Calculated properties

Q: What does r2SCAN+D4 give for Rb2K3AgO2Te [Pmm2]?
A: The static relative permittivity is 6.9.

Q: What does PBEsol give for Ga2STe2 [Cc] (remark: doubtful)?
A: The static relative permittivity is 13.1.

Q: What does PBEsol give for potassium tricyanomethanide [P-1]?
A: The static relative permittivity is 3.9.

Q: What does PBEsol give for CdZnS2 [R3m] (+3% [0001]/[11-20] shear strain) (remark: doubtful)?
A: The static relative permittivity is 9.7.

Q: What does PBEsol give for sodium gallate [R-3m] (+3% biaxial strain parallel to (0001), zero out-of-plane strain)?
A: The static relative permittivity is 13.3.

Task: estimate the r2SCAN result for cesium lead bromide [I4/mcm].
Answer: static relative permittivity 21.0
When CsPbBr3 (Pnma) is measured, the static permittivity is 20.5 (MHz dielectric measurement).

Q: What does PBEsol give for BeZn3Te4 [P-4m2]?
A: The static relative permittivity is 10.8.

Task: estimate the PBEsol result for Cs2NaTaTeSe3 [Cm].
Answer: static relative permittivity 8.3

Task: estimate the PBEsol result for CsNa2BN2 [I4/mmm].
Answer: static relative permittivity 10.6

Task: estimate the PBEsol result for Mg2AuAlTe4 [I-42m] (remark: doubtful).
Answer: static relative permittivity 10.6

Task: estimate the PBEsol result for La3Se2SF3 [R32] (at the lattice parameters of Y3Se2SF3) (remark: doubtful).
Answer: static relative permittivity 14.8

Task: estimate the r2SCAN+D3(BJ) result for Rb2AgInCl6 double perovskite.
Answer: static relative permittivity 10.8

Task: estimate the PBEsol result for K3H2F [Immm].
Answer: static relative permittivity 7.4

Task: estimate the PBEsol result for PInO3 [Cmc2_1].
Answer: static relative permittivity 11.9

Q: What does r2SCAN give for Ba2SeTe [R-3m]?
A: The static relative permittivity is 12.1.

Q: What does r2SCAN give for Ba2LaBiO6 [R-3]?
A: The static relative permittivity is 26.5.

Q: What does PBEsol give for Sr3AsCl3 [Pm-3m]?
A: The static relative permittivity is 10.4.

Task: estimate the r2SCAN result for CsHgInF6 [P312].
Answer: static relative permittivity 6.3

Task: estimate the PBEsol result for CuNbO3 [C2/m] (biaxially strained by +0.8% in the (001) plane) (remark: doubtful).
Answer: static relative permittivity 18.4

Q: What does PBEsol give for Zn4SSe3 [I-42m] (under uniaxial strain of +2% in the [001] direction, other dimensions fixed)?
A: The static relative permittivity is 10.3.

Q: What does r2SCAN+D3(BJ)-ATM give for LaAgOSe [P4/nmm] (ε_[001] = +1%, uniaxial)?
A: The static relative permittivity is 20.9.

Task: estimate the PBEsol result for KO [P63/mmc].
Answer: static relative permittivity 9.5

Q: What does PBEsol give for CsRb4ICl4 [Imm2]?
A: The static relative permittivity is 6.5.

Q: What does r2SCAN give for LiIBr2 [R-3m] (remark: doubtful)?
A: The static relative permittivity is 14.3.